compound, space group, system, lab value, functional, remark, result
lead dioxide (PbO2), C2/m, under 3 GPa pressure, PbO2 (P42/mnm) at ambient pressure: highest zone-centre phonon = 653 cm⁻¹ (Raman), DFT (PBEsol), without LO-TO splitting, highest optical phonon frequency at Γ 626 cm⁻¹
ZrTa3Si4Te4, I4mm, +2.4% isotropic strain within the (001) plane, -, DFT (LDA), -, DOS near EF (about ±0.4 eV) 0.407 states/eV per atom
YInCu2O4, P-6m2, 2 + 2 superlattice, -, PET-OMAD-S+D3(BJ) (machine-learned potential), -, "Voigt–Reuss–Hill shear modulus 27.75 GPa; VRH Young's modulus 77.71 GPa; ν_VRH 0.400; speed of sound (longitudinal, polycrystalline) 5.358 km/s; polycrystalline transverse sound velocity 2.185 km/s; θD from the mean sound velocity 304.8 K"
lithium indium oxide (LiInO2), I-42d, -, "LiInO2 (I41/amd): optical gap = 4.0 eV (from a Tauc plot, at an unstated temperature, by diffuse reflectance, on a powder)", hybrid DFT (HSE06), -, theoretical energy band gap 3.11 eV
Ta2Mn2Ir3Rh, Fmmm, -, -, AM05, -, theoretical energy band gap 0.00 eV
Zn2AsBr, I-42d, -, -, hybrid DFT (HSE06), -, theoretical direct band gap 2.263 eV
SrTiNiAs2, I-4m2, -, -, DFT (r2SCAN), -, V/N 20.3 Å³/atom
K2NaBi, P63/mmc, "ε_biax = -3% in the (0001) plane, all other strains zero", -, DFT (r2SCAN), -, theoretical direct band gap 0.433 eV
Mg2ZnO3, Pmmm, -, -, mBJ, -, theoretical direct band gap 4.583 eV
Zn4SeS3F4, P1, -, -, DFT (PBEsol), -, polycrystalline transverse sound velocity 1.675 km/s; θD from the mean sound velocity 203.1 K
Na2LiI3Br6, C2/m, -, -, DFT (PBEsol), -, electron effective mass 0.36 m_e
La5Ag, P4/mmm, +1% biaxial strain in the (110) plane, -, PET-OMat-S (machine-learned potential), -, lowest optical-branch frequency at the BZ center (negative for an imaginary mode) 39.56 cm⁻¹
CaMnBr6, C2, -, -, PBEsol+DMFT, -, maximum PM-phase persistent d-shell moment 3.419 Bohr magnetons; maximum instantaneous local moment of a d shell 3.620 Bohr magnetons
TaMoW6, Cmmm, -, -, DFT (PBEsol), -, V/N 15.8 Å³/atom
Al4SiC4, P63mc, +2.25% uniaxial strain along [11-20], "unstrained Al4SiC4 (P63mc): volume = 11.20 Å³/atom (298 K, diffraction)", DFT (r2SCAN), -, V/N 11.3 Å³/atom
trigonal barium disilicide, P-3m1, -, volume = 25.20 Å³/atom (diffraction), DFT (r2SCAN), -, V/N 25.5 Å³/atom
BiSbAs2, R3m, -, -, r2SCAN+D3(BJ), -, DOS near EF (about ±0.2 eV) 0.152 states/eV per atom
Heusler TiCu2Al, -, -, -, r2SCAN-L, -, DOS near EF (about ±0.2 eV) 0.425 states/eV per atom; Fermi velocity averaged over the Fermi surface 4.951 10⁵ m/s
Zr2CrN, R-3m, -, -, PBEsol+SOC, -, DOS near EF (about ±0.2 eV) 1.084 states/eV per atom; highest spin magnetic moment among all atomic sites 3.195 Bohr magnetons; magnitude of the largest atomic orbital magnetic moment 0.028 Bohr magnetons
CdZn3Te4, R3m, "[11-20] axis strained by +4.5%, remaining dimensions unchanged", -, DFT (PBEsol), -, elastic strain energy 13.49 meV atom⁻¹; uniaxial tensile stress (negative in compression) 3.142 GPa
Mo2CuRh, Pmm2, -, -, mBEEF, -, DOS near EF (about ±0.2 eV) 0.679 states/eV per atom; Fermi velocity averaged over the Fermi surface 4.091 10⁵ m/s
BaCaTe2, P63/mmc, -, -, HSE06+BSE, -, ground-state direct-exciton binding energy 0.362 eV
YMg2Si2, C2/m, -, -, vdW-DF3-opt2, doubtful: it includes the strain energy of another functional's geometry, enthalpy of formation -0.38 eV/atom
BaTiP2O8, P-3m1, -, -, DFT (PBEsol), -, V/N 14.0 Å³/atom
MgNiTh2N4, Pmm2, shear strain of +3% between the [001] and [100] directions, -, hybrid DFT (HSE06), doubtful, theoretical energy band gap 0.87 eV
Ba2AuIn3, Cm, -, -, PET-OMat-S (machine-learned potential), -, lowest optical-branch frequency at the BZ center (negative for an imaginary mode) 46.00 cm⁻¹
TiPt2S2Se4, C2/m, cell parameters taken from HfPt2S2Se4, -, r2SCAN+SOC, -, theoretical direct band gap 0.571 eV
Cs4AuCuAs2, C2/m, +1.5% uniaxial strain along [100], -, PET-MAD-S 1.6 (machine-learned potential), -, V/N 36.1 Å³/atom
HfZr2NbN4, P3m1, -, -, DFT (r2SCAN), -, "ρab (phonon-limited, 300 K) 125.5 μΩ·cm; c-axis ρe-ph at 300 K 22.80 μΩ·cm; electron-phonon interaction constant lambda 0.701; conduction-electron mean free path at 300 K 3.593 nm"
ZnAlGaO4, Imma, -, -, DFT (r2SCAN), -, enthalpy of formation -2.45 eV/atom
Ni5SiAs, P4/mmm, -1% uniaxial strain along [001], -, PBEsol+DMFT, -, maximum PM-phase persistent d-shell moment 0.066 Bohr magnetons; maximum instantaneous local moment of a d shell 0.997 Bohr magnetons; quasiparticle mass enhancement 1.334
ZrNbVW, F-43m, cell parameters taken from TiNbVW, -, DFT (PBEsol), -, room-temperature resistivity 20.9 μΩ·cm